Crystal	Symmetry	Case	Theory	Remark	Mean atomic volume [Å³/atom]	experiment
cadmium germanium phosphide	R3m, no. 160	-	PET-OMat-S (machine-learned potential)	-	23.9	CdGeP2 (I-42d): volume 22.15 Å³/atom (diffraction)
O3-potassium chromium disulfide	-	ferromagnetic configuration	DFT-r2SCAN	-	20.4	KCrS2 (R-3m): volume 19.99 Å³/atom (diffraction)
Cd4HgTe5	I-4, no. 82	-1% (001) biaxial strain	DFT-PBEsol	-	34.0	-
CaSnO2S	P4/mmm, no. 123	under 3 GPa	PET-OMAD-S (machine-learned potential)	-	16.0	-
Sr2BiTaO6	P4/mmm, no. 123	-	DFT-PBE	-	15.7	-
Ga5AlP6	P3m1	-	DFT-PBE	-	20.9	-
Li2AuCl3	P-3m1	-	DFT-r2SCAN	-	18.4	-
SnWO5	Pmn2_1, no. 31	under 3 GPa	DFT-PBEsol	-	13.8	-
CrCuAl24	C2/m	-	DFT-PBE	-	16.5	-
In2GaAlN4	P3m1	P3m1 order with 30% unlike pairs	PET-OMat-S (machine-learned potential)	-	13.6	-
HgMg3S3Se	P3m1, no. 156	-	PET-OMat-S (machine-learned potential)	-	24.9	-
YW6P4Cl4	P-1	-1.6% uniaxial strain along [010]	DFT-PBE	-	18.6	-
double perovskite Cs2CuInBr6	-	-	DFT-PBE	-	32.8	-
Pb2ZrTiO6	P4/mmm	at 9 GPa	DFT (LDA)	-	12.3	-
SrZrI2	P-3m1, no. 164	-	SevenNet-l3i5 (machine-learned potential)	-	30.0	-
titanium dioxide (anatase)	-	[001] axis strained uniaxially by -0.75%	GFN1-xTB (tight binding)	-	10.1	unstrained TiO2 (I41/amd): volume 12.01 Å³/atom (diffraction)
Pb3Cr2Ge4O14	P1, no. 1	-	PBE+U	-	14.4	-
anduoite (ruthenium diarsenide)	-	[010] axis strained uniaxially by -0.75%	SevenNet-l3i5 (machine-learned potential)	-	17.2	unstrained RuAs2 (Pnnm): volume 16.61 Å³/atom (diffraction)
In4Se3S	P3m1	-1.2% biaxial strain in the (0001) plane	PBE+D3(BJ)	-	28.1	-
MgZnO2	Cm, no. 8	ordered Cm structure with 44% unlike-atom pairs	WC	-	12.0	-
CoNiAl2	Pmm2, no. 25	[001] axis strained uniaxially by +0.5%	PET-MAD-S 1.6 (machine-learned potential)	-	12.0	-
Ba3SrTaNbS9	P3m1, no. 156	-	DFT-PBEsol	-	26.6	-
cubic strontium stannate	-	-	CHGNet 0.3.0 (machine-learned potential)	-	13.9	SrSnO3 (Pnma): volume 13.13 Å³/atom (diffraction)
silver gallium oxide	P4/mmm, no. 123	-	PBE+D3(BJ)	doubtful	12.9	AgGaO2 (Pna21): volume 13.59 Å³/atom (293 K, diffraction)
TiSeTe	P-3m1, no. 164	-2% (0001) biaxial strain	DFT (LDA)	-	23.1	-
gallium antimonide-I	-	-	DFT-PBE	-	30.1	-
Ge2Sc2Te5	P-3m1, no. 164	[0001] axis strained uniaxially by -0.75%	rev-vdW-DF2	-	28.4	-
Ga3AlP4	P3m1, no. 156	-	PBEsol+D3	-	20.3	-
PtCoPd	Imm2	-	EAM (force field)	-	13.5	-
MgMn4O8	R-3m, no. 166	ISPIN = 1	DFT-PBEsol	-	9.9	-
γ-Ge3N4	Fd-3m	+1% biaxial strain in the (111) plane	DFT (LDA)	-	9.9	-
GaAl2As3	P3m1, no. 156	-	optB88-vdW	-	24.0	-